compound  space group  system  method  calculated VBM–CBM gap [eV]  expt.
CuAg7P4  P-43m  -  DFT-HSE06  0.00  -
MgCdSSe  Pmm2  -  Hartree-Fock  8.81  -
LiNbSe3  R3c  -  r²SCAN0  1.96  -
RbInO2  R-3m  -  evGW0@PBEsol  3.72  -
Pt2Te  P6_3/mmc  -  DFT-HSE06  0.00  -
Lu3LiAl2  P4/mmm  -  DFT-HSE06  0.00  -
K2ZnGeCl6  R3  -  DFT-r2SCAN  4.06  -
ordered In0.2Ga0.8As  I-4m2  -  DFT (LDA)  0.00  In0.2Ga0.8As (alloy, F-43m): band gap 1.13 eV (film, 300 K, direct, epitaxial single crystal on (100) GaAs, n = 1e17 to 1e18 cm-3, electroreflectance)
tantalum pentoxide (Ta2O5)  Pmmn  -3% (001) biaxial strain  r²SCAN+SOC  3.34  unstrained Ta2O5 (Amm2): band gap 4.0 eV (powder, diffuse reflectance)
hexagonal cadmium selenide  -  [11-20] axis strained uniaxially by +0.75%  DFT-HSE06  1.55  unstrained CdSe (hexagonal, P63mc): band gap 1.75 eV (293 K)
PO2  C2  -  rVV10  2.56  -
ScZnAlO4  R3m  [0001] axis strained uniaxially by -1.2%  DD-RSH-CAM  6.63  -
Ca4SnN4  P-1  -  BLYP+U  1.37  -
WCuAl4  I4/mmm  -  DFT-r2SCAN  0.00  -
LiCd2GaS4  I-42m  -  HSE03  2.85  -
lanthanum tungsten nitride (LaWN3)  Pmc2_1  -  mTASK  0.86  LaWN3 (R3c): band gap 1.2 eV (powder)
CuInSiSe4  I-4  -  DD-r²SCANH  2.27  -
BeZn3S2TeSe  Amm2  -  RS-DDH  2.61  -
ScZr2Al  I-4m2  -  DFT-PBEsol  0.00  -
MnSiO3  R-3  -0.8% biaxial strain in the (0001) plane  DFT-r2SCAN  3.55  -
RbAgCdTe2  I-4m2  -  DD-r²SCANH  1.99  -
Sc3Pt2Al  Immm  -3% (001) biaxial strain  DFT-r2SCAN  0.00  -
strontium stannate (SrSnO3)  Cmcm  uniaxial [100] strain of +1.6%, laterally clamped  HISS  4.88  unstrained SrSnO3 (Pnma): optical gap 4.1 eV (roughly, an indirect gap, at an unstated temperature)
high-pressure clinoenstatite (magnesium metasilicate)  -  at p = 8 GPa  DD-PBE0  8.83  MgSiO3 (enstatite, Pbca) at ambient pressure: band gap 8.8 eV (300 K, normal-incidence specular reflectance)